First-principles data

| Crystal | Symmetry | Case | experiment | Method | Remark | Theoretical smallest direct gap [eV] |
|---|---|---|---|---|---|---|
| Cs2CdPbBr6 | P4/mmm | -1.5% biaxial strain parallel to (100) | - | HSE06@PBE | - | 2.504 |
| Al2Ga6Te3Se3S2 | Pm | at 3 GPa | - | HSE06@PBE | - | 1.330 |
| Cu2GaAlO4 | C2/m | -1.5% biaxial strain in the (001) plane | - | GLLB-SC | - | 2.902 |
| CdZn2S3 | P3m1 | uniaxial strain ε = -3% along [11-20] | - | HSE06@PBE | - | 2.257 |
| Ge2STe | Cm | -1% biaxial strain parallel to (100) | - | GW (G0W0@PBE) | - | 0.550 |
| Pt4S3Se4Te | Pm | +2% biaxial strain parallel to (001) | - | rev-vdW-DF2 | doubtful: the gap is so narrow that the bands may be crossed or inverted | 0.505 |
| RbKBrI | P4/mmm | - | - | DFT (PBE) | - | 3.976 |
| BiSbSe2Te | R3m | -1.5% biaxial strain parallel to (0001) | unstrained BiSbSe2Te (tetradymite solid solution, R-3m): band gap 0.3 eV (77 K, scanning tunneling spectroscopy) | r²SCAN+D3(BJ) | - | 0.865 |
| K2HfF6 | C2/c | +1% biaxial strain in the (001) plane | - | HSE06@PBE | - | 9.241 |
| InAl3N4 | P3m1 | at 10 gigapascals | - | PBE+D3(BJ) | - | 1.478 |
| hexagonal yttria | P-3m1 | - | Y2O3 (Ia-3): band gap 5.8 eV | GW (G0W0@PBE) | - | 6.031 |
| PtPdSe4 | P2_1/c | - | - | HSEsol | - | 1.284 |
| Na2TaNbO6 | Amm2 | - | - | DFT (PBEsol) | - | 3.775 |
| Re3S4Cl | P-1 | +1.5% biaxial strain parallel to (001) | - | DFT (LDA) | - | 1.193 |
| Si2SnGe | P31m | - | - | PBE0 | doubtful: the step to a band edge, which was taken from another method's bands, may not hold here | 1.525 |
| LaScAl2O6 | I-42m | - | - | DFT (LDA) | - | 2.997 |